Q: What does HSE06 give for Ag5 Sb1 Zr1 in P4/mmm (remark: without LO-TO splitting)?
A: The ω_max(Γ) is 168 cm-1.

Task: estimate the SevenNet-0 (machine-learned potential) result for Si2 Y1 in P6/mmm (under +1.2% shear between [0001] and [1-100]) (remark: without LO-TO splitting).
Answer: ω_max(Γ) 314 cm-1

Q: What does r²SCAN give for As2 Bi2 Ti1 Zr3 in P3m1 (in the unit cell of Zr3TiBi2P2) (remark: without LO-TO splitting)?
A: The ω_max(Γ) is 294 cm-1.

Q: What does r2SCAN+D3(BJ) give for Se3 Te1 Ti1 W1 in P3m1 (ε_biax = -3% in the (0001) plane) (remark: without LO-TO splitting)?
A: The ω_max(Γ) is 359 cm-1.

Task: estimate the PBEsol result for Cu4 Hf1 Pd1 in F-43m (remark: without LO-TO splitting).
Answer: ω_max(Γ) 360 cm-1

Q: What does HSE06 give for BaSrPtGa in R3m (at 2 GPa) (remark: without LO-TO splitting)?
A: The ω_max(Γ) is 189 cm-1.

Task: estimate the r²SCAN result for O1 Sb2 Sr4 in I4mm (under uniaxial strain of +2% in the [001] direction, other dimensions fixed) (remark: without LO-TO splitting).
Answer: ω_max(Γ) 288 cm-1

Task: estimate the PBEsol result for white tin (Sn) (biaxially strained by +2% in the (110) plane, cell otherwise fixed) (remark: without LO-TO splitting).
Answer: ω_max(Γ) 122 cm-1
Measurements on unstrained Sn (beta-Sn, body-centred tetragonal, I41/amd) find a highest zone-centre phonon of 125.1 cm⁻¹ (300 K, Raman scattering).

Task: estimate the r²SCAN result for Ag1 Au1 In1 Pd1 in Pmmm (remark: without LO-TO splitting).
Answer: ω_max(Γ) 161 cm-1

Q: What does SevenNet-0 (machine-learned potential) give for WVSi2C4 in P3m1 (remark: without LO-TO splitting)?
A: The ω_max(Γ) is 797 cm-1.

Task: estimate the r²SCAN result for Se3 Sr2 in I4_1md (in the unit cell of Ba2Se3) (remark: without LO-TO splitting).
Answer: ω_max(Γ) 261 cm-1

Task: estimate the HSE06 result for InAl4N3As2 in I-4m2 (remark: without LO-TO splitting).
Answer: ω_max(Γ) 635 cm-1

Task: estimate the GFN1-xTB (tight binding) result for Al3 Bi1 In1 P3 in P3m1 (at 4.5 gigapascals) (remark: without LO-TO splitting).
Answer: ω_max(Γ) 405 cm-1

Q: What does r2SCAN+D3(BJ) give for Ga1 In3 Se2 Te2 in R3m (under +2.25% shear between [1-100] and [11-20]) (remark: without LO-TO splitting)?
A: The ω_max(Γ) is 244 cm-1.

Task: estimate the PBEsol result for C4 Mo3 Ti4 V1 in R3m (remark: without LO-TO splitting).
Answer: ω_max(Γ) 719 cm-1

Task: estimate the r2SCAN+rVV10 result for Cl2 Sn1 in C2/m (remark: without LO-TO splitting).
Answer: ω_max(Γ) 242 cm-1